| crystal | symmetry | system | theory | remark | result | experiment |
|---|---|---|---|---|---|---|
| orthorhombic LuSc2N3 (lutetium scandium nitride) | Immm | under uniaxial strain of +1.6% in the [001] direction | MACE-MPA-0 (machine-learned potential) | - | energy relative to the unstrained cell 3.627 meV/atom; uniaxial stress, positive in tension 5.938 GPa | - |
| AlB2-type holmium diboride | - | biaxial ε∥ = +2%, (0001) plane | MACE-MPA-0 (machine-learned potential) | - | volume 12.1 Å³ per atom | unstrained HoB2 (P6/mmm): volume 11.85 Å³/atom (diffraction) |
| trigonal C2MoSi | P3m1 | biaxial ε∥ = +1%, (10-10) plane | PET-MAD-S 1.6 (machine-learned potential) | - | energy relative to the unstrained cell 2.806 meV/atom; mean in-plane stress, positive in tension 4.011 GPa | - |
| BiAlO3 | P63/mmc | - | DFT-PBE | - | volume 13.2 Å³ per atom | - |
| Nb2O5 | I4/mmm | - | RPBE | - | volume 19.5 Å³ per atom | Nb2O5 (C2/c): volume 11.91 Å³/atom (diffraction) |
| orthorhombic VTa2NbO8 (vanadium tantalum niobium oxide) | Cmm2 | biaxial ε∥ = -1%, (001) plane | DFT-PBEsol | - | lattice constant a 6.664 Å; lattice constant b 6.728 Å; lattice constant c 6.025 Å; density 7.791 g/cm³; mean distance to the nearest neighbour 1.985 Å; shortest distance from O to its first shell of neighbours 1.974 Å | - |
| PbSi7C8 | P3m1 | - | DFT (LDA) | - | elastic constant C44 127.5 GPa; Poisson's ratio (Hill average) 0.194; longitudinal speed of sound in a polycrystal 9.419 km/s; transverse speed of sound in a polycrystal 5.803 km/s; elastic Debye temperature 855.9 K | - |
| monoclinic Mg3Cd3Zn2S8 (magnesium cadmium zinc sulfide) | C2/m | under 1.5 GPa pressure | HSE06@PBE | - | computed smallest direct gap 1.965 eV | - |
| tetragonal Li2La2Ti3S10 (lithium lanthanum titanium sulfide) | I4/mmm | under 4 GPa pressure | DFT-PBE | doubtful | density of states within about 0.4 eV of the Fermi level 0.121 states/eV per atom | - |
| orthorhombic MgZn3O4 (magnesium zinc oxide) | Amm2 | under uniaxial strain of -1.2% in the [010] direction | DFT-PBEsol | - | lattice constant a 3.230 Å; lattice constant b 6.374 Å; lattice constant c 9.174 Å; density 5.002 g/cm³; mean distance to the nearest neighbour 1.967 Å; shortest distance from O to its first shell of neighbours 1.960 Å | - |
| trigonal NbWSe4 (niobium tungsten selenide) | P-3m1 | - | r2SCAN+D3(BJ) | - | energy of formation -0.78 eV per atom | - |
| orthorhombic MgNi2P (magnesium nickel phosphide) | Pnma | under uniaxial strain of +0.5% in the [001] direction | DFT-PBEsol | - | volume 12.5 Å³ per atom | - |
| trigonal Ti3Nb3C4 (titanium niobium carbide) | P3m1 | - | DFT (LDA) | - | computed band gap 0.00 eV | - |
| MnCoS | P42/mmc | - | DFT-PBEsol | - | volume 13.1 Å³ per atom | - |
| tetragonal CaZrO3 (calcium zirconium oxide) | P4mm | - | DFT-PBE | - | mean electron mass 0.69 electron masses | - |
| hexagonal Zr-Mn-Sn compound Zr3Mn3Sn2 | P-6m2 | - | DFT-PBE | - | volume 19.2 Å³ per atom | - |
| Ti2W5 | Fmmm | - | EAM (force field) | - | shear modulus (Hill average) 106.2 GPa; Young's modulus (Hill average) 274.7 GPa | - |
| monoclinic Ge11Sn3 | Cm | - | DFT-r2SCAN | - | volume 25.3 Å³ per atom | - |
| Pt2PdNiSi4 | Pm | - | DFT-PBE | doubtful: it includes the strain energy of another functional's geometry | energy of formation -0.58 eV per atom | - |
| monoclinic Al2BGaP4 | Cm | - | SCAN | doubtful: it includes the strain energy of another functional's geometry | energy of formation -0.26 eV per atom | - |
| antiperovskite InLa3N | Pm-3m | biaxial ε∥ = -3%, (001) plane | DFT-PBEsol | - | volume 24.8 Å³ per atom | unstrained InLa3N (Pm-3m): volume 26.96 Å³/atom (diffraction) |
| Bi2Te3 (bismuth(III) telluride) | - | sheet | HSE06@PBE | - | electron affinity 4.31 eV | - |
| Cu2ReBr6 (copper rhenium bromide) | - | sheet | DFT-PBEsol | - | largest spin moment on one atom 1.975 μB | - |
| cubic La2TiCoO6 (lanthanum titanium cobalt oxide) | Fm-3m | under 8 GPa pressure | DFT-r2SCAN | - | computed band gap 0.00 eV | - |
| η-AuSn4 | Ccce | biaxial ε∥ = -1.5%, (001) plane | PET-OMAD-S (machine-learned potential) | - | volume 24.5 Å³ per atom | unstrained AuSn4 (Aea2): volume 24.84 Å³/atom (diffraction) |
| 1T-platinum diselenide | P-3m1 | - | DFT (LDA) | doubtful | density of states within about 0.2 eV of the Fermi level 0.246 states/eV per atom; mean Fermi velocity 4.507 10⁵ m/s | - |
| monoclinic GeNi3PtSi3 | Pm | biaxial ε∥ = +2%, (010) plane | DFT-PBEsol | - | density of states within about 0.2 eV of the Fermi level 0.337 states/eV per atom | - |
| alpha-beryllia | - | under uniaxial strain of +1.6% in the [0001] direction | DFT-PBEsol | - | static permittivity 7.2 | unstrained BeO (wurtzite, P63mc): static permittivity 6.5 (293 K, at 1 MHz) |
| rhombohedral AsGaInP | R3m | biaxial ε∥ = +0.5%, (0001) plane | PET-OMat-S (machine-learned potential) | - | volume 25.4 Å³ per atom | - |
| hexagonal Cs3Fe2ZnF9 (cesium iron zinc fluoride) | P6_3/mmc | - | PBE+U | - | volume 16.8 Å³ per atom | - |
| cubic Zr2CuSe4 (zirconium copper selenide) | Fd-3m | biaxial ε∥ = +1%, (110) plane | PET-OMAD-S (machine-learned potential) | - | volume 22.6 Å³ per atom | - |
| InP (indium(III) phosphide) | - | biaxial ε∥ = -4.5%, (001) plane | GFN1-xTB (tight binding) | - | energy relative to the unstrained cell 28.02 meV/atom; mean in-plane stress, positive in tension -3.848 GPa | - |